First-principles data

Y2IrRh (P4/mmm), neutral Y-on-Ir antisite, 32-atom cell by r²SCAN => mean outward displacement of first-shell atoms from the defect site 0.038 Å, maximum change in position of a host atom 0.162 Å
wurtzite InAs, Ta dopant on an In site (Ta_In), 12.5% Ta by HISS (remark: doubtful) => computed largest spacing between adjacent energy levels near the Fermi level 0.402 eV [measured: InAs (wurtzite, P63mc): band gap 0.48 eV (nanostructure, 10 K, polarized photocurrent spectroscopy)]